Calculated properties

Compound & Space group & experimental value & Method & Cell length a [Å] & Lattice parameter b [Å] & Lattice constant c [Å] \\
\hline
Cs2Cd3Te4 & Ibam & a = 6.667, b = 13.01, c = 15.39 Å (diffraction, on the paper's own axes) & BLYP & 7.154 & 13.758 & 16.349 \\